1. ordered SrHf0.5Ti0.5O3 (P4/mmm), at 5 gigapascals: G0W0+BSE power reflection coefficient at 589 nm 14.32 %, index of refraction n for 589 nm light 2.217
2. Sc2IrAgAl4 (Amm2): mBEEF (remark: doubtful: it includes the strain energy of another functional's geometry) ΔE_f -0.70 eV per atom
3. Co3AlNi4 (P2/m): DFT (PBEsol) crystal density 8.536 g/cm³, average nearest-neighbour interatomic distance 2.415 angstrom, unit-cell parameter a 4.936 angstrom, lattice parameter b 3.498 angstrom, length of lattice vector c 5.460 angstrom, conventional unit cell angle β 115.2 °
4. CsMnBiCl6 (P312): DFT (PBEsol) elastic stiffness coefficient c44 6.18 GPa, highest spin moment of any atom 4.407 μ_B, magnetocrystalline anisotropy energy (MAE, easy axis positive) 0.020 meV atom⁻¹, E_MCA/V (easy axis positive) 0.094 MJ/m³, orbital moment of the most magnetic element 0.004 μ_B, Poisson's ratio (Voigt–Reuss–Hill average) 0.343
5. ordered MnAl1.5Ga1.5 (C222): DFT-LDA electronic density of states near the Fermi level (within about 0.2 eV) 0.467 states/eV per atom, spin polarization P close to the Fermi level 4.31 %, highest spin moment of any atom 1.713 μ_B
6. La4Zn2Mg (R-3m): hybrid DFT (HSE06) ΔE_f -0.16 eV per atom
7. MgBeMn2Te4 (Cm), +3% uniaxial strain parallel to [010]: r²SCAN50 magnetic moment 0.00 μ_B/atom
8. ScBiSeTe2 (R-3m): r²SCAN+D3(BJ) crystal density 6.446 g/cm³, average nearest-neighbour interatomic distance 2.939 angstrom, unit-cell parameter a 4.143 angstrom, length of lattice vector c 61.15 angstrom, average Bi-site bond length (6 nearest neighbors) 3.038 angstrom
9. WO3 (P4/nmm), +6.75% [100]/[001] shear strain: DFT (r2SCAN) calculated E_g^dir 0.920 eV [expt.: unstrained WO3 (P21/c): smallest direct gap 3.5 eV (direct optical gap, photoelectrochemical)]
10. V5B6 (Cmmm), +2.4% biaxial strain in the (001) plane: PET-OMAD-S (machine-learned potential) mean atomic volume 8.8 A^3/atom
11. AgC5N6H3 (P2_1/c): DFT (PBEsol) calculated bandgap 1.26 eV
12. Ti2Pt3 (Cmcm): DFT (PBEsol) ΔE_f -0.92 eV per atom
13. CsCuBr2I (I4/mmm): DFT (PBEsol) (remark: doubtful: the cell is unstable against strain in DFT) elastic stiffness coefficient c11 38.35 GPa, elastic stiffness coefficient c12 7.77 GPa, elastic stiffness coefficient c13 4.57 GPa, elastic stiffness coefficient c33 31.21 GPa, elastic stiffness coefficient c44 5.39 GPa
14. γ-GaSe, +1.5% uniaxial strain parallel to [11-20]: r²SCAN+D3(BJ) hole effective mass m_h* harmonically averaged over directions 0.302 m0, strain energy per atom 1.533 meV atom⁻¹, stress along the uniaxial loading direction (positive for tension) 1.383 GPa [expt.: GaSe (phase not stated): hole mass 0.5 m_e (density-of-states, approximate value, p-type, Hall constant)]
15. Al5SiS4 (I4/m): hybrid DFT (HSE06) (remark: doubtful: this method may have relaxed the cell to another structure than the given one) electronic density of states near the Fermi level (within about 0.2 eV) 0.185 states/eV per atom
16. NaLi5S6 (R32): DFT (r2SCAN) ΔE_f -1.03 eV per atom
17. Ti2FeIr2CuGa2 (P-4m2), under biaxial strain of -1.5% in the (001) plane: BEEF-vdW (remark: doubtful) mean atomic volume 14.0 A^3/atom
18. Ru2Rh4CoCu (C222): DFT (PBEsol) crystal density 11.88 g/cm³, average nearest-neighbour interatomic distance 2.608 angstrom, unit-cell parameter a 5.234 angstrom, lattice parameter b 7.510 angstrom, length of lattice vector c 5.238 angstrom, average Rh-site bond length (12 nearest neighbors) 2.630 angstrom
19. orthorhombic Sb2Se3 (Pnma), +3% [001]/[010] shear strain: HSE06+D3 electron effective mass 0.30 m0 [expt.: unstrained Sb2Se3 (Pnma): electron mass 2.2 m_e]
20. Al2CoSn (P6_3/mmc), using the Mg2CoSn cell parameters: DFT (r2SCAN) magnetic moment 0.30 μ_B/atom
21. KUCuS3 (Cmcm), +1% uniaxial strain parallel to [001]: PBEsol+SOC magnetic moment 0.28 μ_B/atom
22. BaNi2Ga5 (Immm): DFT (r2SCAN) electronic density of states near the Fermi level (within about 0.2 eV) 0.307 states/eV per atom, modulus of rigidity (Hill average) 48.87 GPa, Young's modulus E in the Hill approximation 118.8 GPa, Poisson's ratio (Voigt–Reuss–Hill average) 0.215, aggregate compressional wave velocity V_P 4.420 km/s, isotropic aggregate V_S 2.662 km/s
23. LaAsO4 (I41/amd), -3% biaxial strain in the (001) plane: hybrid DFT (HSE06) mean atomic volume 14.4 A^3/atom
24. NiAgCu5 (R3m): EAM (force field) mean atomic volume 12.7 A^3/atom
25. Ba2HfSe4 (P2_1/m), +1.12% [100]/[010] shear strain: DFT (r2SCAN) strain energy per atom 0.036 meV atom⁻¹, τ 0.030 GPa
26. Fe5BiSe4 (Immm): DFT (r2SCAN) (remark: not the ground state) electronic density of states near the Fermi level (within about 0.2 eV) 0.635 states/eV per atom, spin polarization P close to the Fermi level -55.81 %, highest spin moment of any atom 3.472 μ_B
27. Ca3FeRuSe8 (R3m): DFT (PBEsol) ΔE_f -0.68 eV per atom
28. ScPd5Sb (P4/mmm): DFT-LDA electronic density of states near the Fermi level (within about 0.2 eV) 0.230 states/eV per atom
29. Hf5N4 (I4/m), under biaxial strain of -2.4% in the (110) plane: DFT (r2SCAN) (remark: doubtful: the k-mesh, or the interpolation on it, may be too coarse) electronic density of states near the Fermi level (within about 0.2 eV) 0.430 states/eV per atom
30. CaMgCu2Sb2 (P-3m1): DFT-LDA electronic density of states near the Fermi level (within about 0.2 eV) 0.107 states/eV per atom
31. Mg2GeO4 (Cmc21): DFT (PBEsol) mean atomic volume 9.4 A^3/atom [expt.: Mg2GeO4 (Fd-3m): volume 10.01 Å³/atom (diffraction)]
32. La4AsSe2S (Fmmm): DFT (r2SCAN) electronic density of states near the Fermi level (within about 0.4 eV) 0.507 states/eV per atom